{"compound": "Co2MoSi3", "space_group": "R3m", "system": "Ge substituting for Si (site 1 of 3), 1 in 12", "method": "evGW0@r²SCAN", "calculated max. energy gap near EF [eV]": 0.540, "calculated E_gap (HOMO-LUMO) [eV]": 0.540}
{"compound": "chalcopyrite magnesium silicon phosphide", "system": "Sb_P center, 1 out of 32", "method": "HISS", "calculated max. energy gap near EF [eV]": 2.111, "calculated E_gap (HOMO-LUMO) [eV]": 2.111, "observed": "undoped MgSiP2 (chalcopyrite, I-42d): band gap = 2.34 eV (UV-vis-NIR transmittance)"}
{"compound": "Cu2HgSnTe4", "space_group": "I-42m", "method": "hybrid DFT (HSE06)", "calculated max. energy gap near EF [eV]": 0.519, "calculated E_gap (HOMO-LUMO) [eV]": 0.519}
{"compound": "orthorhombic calcium metagermanate perovskite", "system": "Ni_Ge center, 1 out of 8", "method": "DD-RSH-CAM", "calculated max. energy gap near EF [eV]": 4.449, "calculated E_gap (HOMO-LUMO) [eV]": 4.449}
{"compound": "In₃SbTe₆", "space_group": "P2₁/m", "method": "r²SCAN+D3(BJ)", "calculated max. energy gap near EF [eV]": 0.204, "calculated E_gap (HOMO-LUMO) [eV]": 0.204}
{"compound": "In₃GaSe₂S₂", "space_group": "P3m1", "system": "As_S center (site 4 of 4), 1 out of 12", "method": "RS-DDH", "calculated max. energy gap near EF [eV]": 0.670, "calculated E_gap (HOMO-LUMO) [eV]": 0.368, "total spin moment per cell [μ_B]": 1, "maximum atom-resolved spin moment [μ_B]": 0.256}
{"compound": "nickel stannate (NiSnO₃)", "space_group": "R3c", "system": "Fe_Ni center, 1 out of 8", "method": "DFT (r2SCAN)", "remark": "doubtful: the moment doesn't fit the electron count, so bands are partly filled on this k-mesh", "calculated max. energy gap near EF [eV]": 1.222, "calculated E_gap (HOMO-LUMO) [eV]": 0.000}
{"compound": "Ga₂AlP₂As", "space_group": "P3m1", "method": "GW (G0W0 from r²SCAN)", "calculated max. energy gap near EF [eV]": 1.900, "calculated E_gap (HOMO-LUMO) [eV]": 1.900}
{"compound": "Ga₃Al₅P₈", "space_group": "Amm2", "system": "Si_P center (site 5 of 6), 1 out of 16", "method": "DFT (r2SCAN)", "calculated max. energy gap near EF [eV]": 1.399, "calculated E_gap (HOMO-LUMO) [eV]": 0.000}
{"compound": "Rb₄Ag₂As₂SeS₇", "space_group": "P1", "system": "dopants far apart", "method": "DFT (r2SCAN)", "calculated max. energy gap near EF [eV]": 1.743, "calculated E_gap (HOMO-LUMO) [eV]": 1.743}
{"compound": "HgZnS₂", "space_group": "Pm", "system": "neutral Sᵢ center, supercell of 24 atoms", "method": "HSE03", "calculated max. energy gap near EF [eV]": 1.207, "calculated E_gap (HOMO-LUMO) [eV]": 1.207}
{"compound": "TiSnTe₄", "space_group": "I-4", "system": "Se_Te center, 1 out of 32", "method": "DFT (r2SCAN)", "calculated max. energy gap near EF [eV]": 0.217, "calculated E_gap (HOMO-LUMO) [eV]": 0.217}
{"compound": "Y₄Al₄O₁₁", "space_group": "Pm", "system": "neutral V_Al center (5-fold site), supercell of 38 atoms", "method": "DD-RSH-CAM", "calculated max. energy gap near EF [eV]": 2.908, "calculated E_gap (HOMO-LUMO) [eV]": 2.455, "total spin moment per cell [μ_B]": 1, "maximum atom-resolved spin moment [μ_B]": 0.034}
{"compound": "PdSnSe₄", "system": "neutral Se_Sn center in a sheet, supercell of 36 atoms", "method": "hybrid DFT (HSE06)", "calculated max. energy gap near EF [eV]": 1.214, "calculated E_gap (HOMO-LUMO) [eV]": 1.214}
{"compound": "Cu₂B₂S₃Se", "space_group": "C2", "method": "revPBE0", "calculated max. energy gap near EF [eV]": 3.333, "calculated E_gap (HOMO-LUMO) [eV]": 3.333}
{"compound": "Zn₄SnGeO₈", "space_group": "I-4m2", "system": "Al_Zn center, 1 out of 8", "method": "DFT (r2SCAN)", "calculated max. energy gap near EF [eV]": 1.364, "calculated E_gap (HOMO-LUMO) [eV]": 0.000}
{"compound": "C", "space_group": "Fd-3m", "system": "Cl substituting for C, 1 in 54", "method": "hybrid DFT (HSE06)", "calculated max. energy gap near EF [eV]": 2.263, "calculated E_gap (HOMO-LUMO) [eV]": 0.000, "observed": "undoped C (diamond, Fd-3m): band gap = 5.5 eV"}
{"compound": "Cd₄Al₆O₁₂Te", "space_group": "I-43m", "system": "Hg_Al center, 1 out of 12", "method": "hybrid DFT (HSE06)", "calculated max. energy gap near EF [eV]": 2.006, "calculated E_gap (HOMO-LUMO) [eV]": 1.384, "total spin moment per cell [μ_B]": 1, "maximum atom-resolved spin moment [μ_B]": 0.234}
{"compound": "beta-cristobalite silica", "space_group": "I-42d", "system": "Re_Si center, 1 out of 16", "method": "DD-r²SCANH", "remark": "doubtful", "calculated max. energy gap near EF [eV]": 5.984, "observed": "undoped SiO2 (phase not stated): band gap = 8.6 eV (bulk)"}
{"compound": "beta-beryllium oxide", "system": "Se_Be center, with 12.5% selenium", "method": "mBEEF", "calculated max. energy gap near EF [eV]": 1.751, "calculated E_gap (HOMO-LUMO) [eV]": 1.751, "observed": "undoped BeO (P63mc): band gap = 10.59 eV (ground-state structure, not zinc-blende; at Γ)"}
{"compound": "PbClBr", "space_group": "Pnma", "system": "Bi_Pb center, 1 out of 8", "method": "EV93", "calculated max. energy gap near EF [eV]": 2.152, "calculated E_gap (HOMO-LUMO) [eV]": 1.193}
{"compound": "alpha-vanadium pentoxide", "space_group": "Pmmn", "system": "Pb_V center, 1 out of 8", "method": "DFT (r2SCAN)", "calculated max. energy gap near EF [eV]": 1.477, "calculated E_gap (HOMO-LUMO) [eV]": 1.477, "observed": "undoped V2O5 (Pmmn): band gap = 2.3 eV"}
{"compound": "silver aluminum telluride (AgAlTe₂)", "space_group": "I-42d", "system": "Hf_Al center, 1 out of 10", "method": "DFT (LDA)", "remark": "doubtful: the moment doesn't fit the electron count, so bands are partly filled on this k-mesh", "calculated max. energy gap near EF [eV]": 1.082, "calculated E_gap (HOMO-LUMO) [eV]": 0.000, "observed": "undoped AgAlTe2 (chalcopyrite, I-42d): band gap = 2.2 eV"}
{"compound": "alpha-PbCl2-type manganese(II) fluoride", "system": "neutral Liᵢ center, supercell of 24 atoms", "method": "rMS-RPBEl", "remark": "not the ground state", "calculated max. energy gap near EF [eV]": 1.272, "calculated E_gap (HOMO-LUMO) [eV]": 0.000, "observed": "undoped MnF2 (rutile, P42/mnm): band gap = 9.0 eV"}
{"compound": "cadmium cyanamide (CdCN₂)", "space_group": "R-3m", "method": "SOGGA11-X", "calculated max. energy gap near EF [eV]": 5.334, "calculated E_gap (HOMO-LUMO) [eV]": 5.334}
{"compound": "lithium niobite (LiNbO₂)", "space_group": "P6₃/mmc", "system": "Na_Li center, with 25% sodium", "method": "evGW@r²SCAN", "remark": "doubtful", "calculated max. energy gap near EF [eV]": 2.645}
{"compound": "gamma-CuMoO4", "space_group": "P-1", "method": "r²SCAN0", "calculated max. energy gap near EF [eV]": 4.311, "calculated E_gap (HOMO-LUMO) [eV]": 4.311, "maximum atom-resolved spin moment [μ_B]": 0.811}
{"compound": "Y2SSe2", "space_group": "Cmcm", "system": "neutral Y vacancy (6-fold site), 30-atom cell", "method": "optPBE-vdW", "remark": "doubtful: the cell, or its vacuum, may be too small for this result", "calculated max. energy gap near EF [eV]": 0.339}
{"compound": "BaCuAs", "space_group": "P2₁3", "system": "Ca_Ba center, 1 out of 16", "method": "hybrid DFT (HSE06)", "calculated max. energy gap near EF [eV]": 1.268, "calculated E_gap (HOMO-LUMO) [eV]": 1.268}
{"compound": "AuAgC₄N₄", "space_group": "P2/c", "system": "Hg_Ag center, 1 out of 4", "method": "DFT (r2SCAN)", "calculated max. energy gap near EF [eV]": 1.207, "calculated E_gap (HOMO-LUMO) [eV]": 0.862}
{"compound": "K₃NaFe₂O₈", "space_group": "P-3m1", "system": "Os_Fe center, 1 out of 4", "method": "hybrid DFT (HSE06)", "calculated max. energy gap near EF [eV]": 2.037, "calculated E_gap (HOMO-LUMO) [eV]": 0.655, "total spin moment per cell [μ_B]": 8, "maximum atom-resolved spin moment [μ_B]": 1.498}
{"compound": "Ca₂TiO₄", "space_group": "Fddd", "system": "neutral Xeᵢ center, supercell of 28 atoms", "method": "DFT-PBEsol", "calculated max. energy gap near EF [eV]": 3.582, "calculated E_gap (HOMO-LUMO) [eV]": 3.582}